Computed values

V (Im-3m), +0.75% uniaxial strain along [111] / r2SCAN (remark: doubtful) / phonon-limited basal-plane resistivity at 300 K: 31.42 uOhm cm / e-ph resistivity at 300 K (I ∥ c): 31.18 uOhm cm / electron-phonon mass enhancement parameter λ: 2.002 / electron mean free path at 300 K: 1.306 nm; vs expt.: unstrained V (bcc, Im-3m): resistivity 20 μΩ cm (300 K), resistivity 19.6 μΩ cm (293 K), electron–phonon coupling constant 0.6
LaZnAl (Imm2), -1% biaxial strain in the (001) plane / r2SCAN (remark: without LO-TO splitting) / ω_max(Γ): 270 cm-1
cubic Cu3SbS4 (#215) / SevenNet-0 (machine-learned potential) / heat of formation: -0.2 eV/atom; vs expt.: Cu3SbS4 (I-42m): formation enthalpy -248 kJ/mol, or -0.321 eV/atom (powder, 298 K, EMF)
cubic NbIr3 (#221), +3% uniaxial deformation along [110], cell otherwise fixed / HSE06 / DOS within ~0.2 eV of E_F: 0.248 states/eV per atom / average Fermi velocity: 7.925 10⁵ m/s / strain energy: 26.28 meV/atom / σ (uniaxial, tension positive): 18.27 GPa
monoclinic gallium(II) selenide (#12) / r2SCAN+rVV10 / V/N: 25 Å3/atom; vs expt.: GaSe (P63/mmc): volume 24.24 Å³/atom (diffraction)
WFe3Si2 (P4/mmm), +0.75% uniaxial strain along [100] / LDA / DOS within ~0.2 eV of E_F: 0.526 states/eV per atom
orthorhombic PtNO2F6 (#65) / BLYP+SOC (remark: doubtful: the run may have ended in a false, metastable or unconverged electronic or spin state) / net magnetization: 0.0 μB/atom
trigonal HfZrTiS6 (#156), +0.75% strain applied along the [11-20] axis / rVV10 / V/N: 22 Å3/atom
γ-InSe (R3m), +4.5% shear strain between [1-100] and [0001] / PET-OMAD-S+D3(BJ) (machine-learned potential) (remark: without LO-TO splitting) / ω_max(Γ): 228 cm-1; vs expt.: unstrained InSe (γ (3R), R3m): highest zone-centre phonon 225 cm⁻¹ (single crystal, A1 nonpolar mode, Raman scattering)
tetragonal ordered Nb0.2Ta0.8 (#139) / PBEsol / computed bandgap energy: 0.0 eV
Ca2InGaN2 (P4mm) / r2SCAN / V/N: 17 Å3/atom
tetragonal VNb2CN2 (#139) / LAK / DOS within ~0.2 eV of E_F: 0.481 states/eV per atom
hexagonal Ti6CuSn2 (#189) / r2SCAN / V/N: 18 Å3/atom
cubic Mo3Rh (#225) / HISS / V/N: 15 Å3/atom
GaAl3N4 (C2/m), at 4 GPa / PBEsol / V/N: 8 Å3/atom
tetragonal ordered Ba0.5Sr1.5Zn (#99) / SevenNet-0 (machine-learned potential) / single-crystal elastic constant C44: 5.86 GPa / isotropic Poisson ratio (VRH): 0.293 / isotropic aggregate V_P: 2.668 km/s / polycrystalline transverse sound velocity: 1.442 km/s / θ_D from elastic constants: 140.2 K